DFT results

tetragonal GdFeInO4 in I4mm by PET-OMat-S (machine-learned potential) -> volume 13.0 Å³ per atom
rock salt CrN by GGA-PBEsol (remark: not the ground state) -> volume 8.3 Å³ per atom [experimental value: volume 8.92 Å³/atom (diffraction)]
orthorhombic SbGaAlP3 in Imm2 by PET-MAD-S 1.6 (machine-learned potential) -> volume 23.4 Å³ per atom
monoclinic Si2CO6 in C2 by MACE-MPA-0 (machine-learned potential) -> volume 10.7 Å³ per atom
hexagonal SiC in P-6m2 by GFN1-xTB (tight binding) -> volume 9.8 Å³ per atom [experimental value: SiC (R3m): volume 10.35 Å³/atom (diffraction)]
Cs5RbI6 in P-3m1 by SevenNet-0 (machine-learned potential) -> volume 58.4 Å³ per atom
trigonal Hg4S2SeTe in P3m1, P3m1 ordering, 40% unlike pairs by Stillinger-Weber (force field) -> volume 27.7 Å³ per atom
monoclinic MnRuP2 in P21/m, (100)-plane biaxial strain: -3% by PET-MAD-S 1.6 (machine-learned potential) -> volume 11.7 Å³ per atom
monoclinic PdCo3GeSi3 in Pm by GGA-PBE -> volume 13.0 Å³ per atom
trigonal Ga2Al2Sb3P in P3m1 by PET-OMat-S (machine-learned potential) -> volume 27.6 Å³ per atom
trigonal TaMoN2 in P3m1 by vdW-DF-C09 -> volume 12.4 Å³ per atom
monoclinic TaNb2VO10 in Pm, [100] axis strained uniaxially by -1% by CHGNet 0.3.0 (machine-learned potential) -> volume 13.9 Å³ per atom
Zn2SSe in P3m1, -4.5% biaxial strain in the (0001) plane by GGA-PBE -> volume 20.5 Å³ per atom
Sr2TiZrO6 in I4/m by GGA-PBEsol -> volume 12.9 Å³ per atom
cubic InAlO3 in Pm-3m by GGA-PBEsol -> volume 9.9 Å³ per atom
monoclinic Ag2CO3 in P21/m, (100)-plane biaxial strain: +1.5% by vdW-DF-C09 -> volume 12.2 Å³ per atom [experimental value: unstrained Ag2CO3 (P21/m): volume 12.57 Å³/atom (diffraction)]
rhombohedral NaCu3O2 in R-3m by GGA-PBE -> volume 15.0 Å³ per atom
orthorhombic GaB5N4P2 in Amm2, under an applied pressure of 2 GPa by PBE+D3(BJ) -> volume 11.3 Å³ per atom
MgZn4O5 in Imm2, -1.2% uniaxial strain along [010] by PET-MAD-S 1.6 (machine-learned potential) -> volume 11.8 Å³ per atom
rutile TiO2 in P42/mnm, [100] axis strained uniaxially by +1% by GGA-PBE -> volume 10.7 Å³ per atom [experimental value: unstrained TiO2 (P42/mnm): volume 10.41 Å³/atom (diffraction)]
rhombohedral Hf2ZrCAs in R3m by PET-MAD-S 1.6 (machine-learned potential) -> volume 17.8 Å³ per atom
tetragonal Zn2SnPCl3 in P4/mmm by GGA-PBE -> volume 22.6 Å³ per atom
tetragonal Na2HgI4 in I-4, (001)-plane biaxial strain: +1% by GGA-PBEsol -> volume 41.6 Å³ per atom
hexagonal ordered Zr0.5Ti0.5N in P-6m2, initial symmetry P3m1 by PET-OMAD-S (machine-learned potential) -> volume 10.5 Å³ per atom